Compound	Symmetry	Case	Method	VBM depth below vacuum [eV]	experiment
57R-silicon carbide(01-12) slab	-	top layer C (out of Si4C4), then SiC (out of Si3C3), a half-occupied layer of Si4C4, a half-occupied layer of Si4C4, Si4C4, Si3C3 (out of Si4C4) and Si3C3, from the bulk band edges	r2SCAN	5.98	SiC (phase not stated): ionisation energy 6.46 eV (p-type; sum of electron affinity and band gap)
orthorhombic C10H8N6Se2Zn(001) slab	No. 64	top layer Se, then C, N (out of C2N3) and Zn, from the bulk band edges	HSE06	7.85	-
monoclinic MnMgY2O6(110) slab	No. 12	top layer a half-occupied layer of Mg, then O, from the bulk band edges	r2SCAN+U	4.93	-
Hg2ZnS3	Cmc21	(110) surface, ending in S over HgZnS, from the bulk band edges	HSE06	6.18	-
orthorhombic KP (potassium monophosphide)	No. 19	(010) facet, top layer K, then P and K, from the bulk band edges	r2SCAN+rVV10	1.91	-
orthorhombic Pt2PdCaO6(021) slab	No. 65	top layer 2 O, then O, from the bulk band edges	r2SCAN	5.22	-
alpha-potassium yttrium tungstate(110) slab	-	top layer O, then 2 O, from the bulk band edges	r2SCAN	7.31	-
SeO2	P212121	(001) surface, ending in O over Se, from the bulk band edges	HSE06	9.28	-
BaGdFe2O5	Pmma	(001) surface, ending in half a plane of Ba2O2 over Fe, from the bulk band edges	HSE06	2.17	-
monoclinic GaBaSbO5(110) slab	No. 15	top layer O, then Ba, from the bulk band edges	HSE06	6.92	-
CdBeTe2	I-42d	(110) surface, ending in Te over CdBe, from the bulk band edges	r2SCAN+rVV10	5.47	-
monoclinic TaCrCa2O6(10-1) slab	No. 14	top layer 2 O, then O, from the bulk band edges	HSE06	6.37	-
monoclinic double perovskite NbInSr2O6(10-1) slab	-	top layer O, then O and O, from the bulk band edges	HSE06	7.36	-
tetragonal calcium tungstate(101) slab	-	top layer O, then O, W and O, from the bulk band edges	HSE06	10.43	-
rutile titanium dioxide(101) slab	-	top layer O, then Ti, from the bulk band edges	HSE06	7.67	TiO2 (P42/mnm): ionisation energy 8.2 eV ((110) face)
orthorhombic Al4BaO7(010) slab	No. 62	top layer BaO, then Al, from the bulk band edges	r2SCAN	6.05	-